How well do first-principles methods describe AlI3Cl6 (C2/c)?

### Volume
| source | value | notes |
|---|---|---|
| r2SCAN | 35.14 Å³/atom | calculated |
| r²SCAN+rVV10 | 31.96 Å³/atom | calculated |
| expt. | 32.59 Å³/atom | diffraction |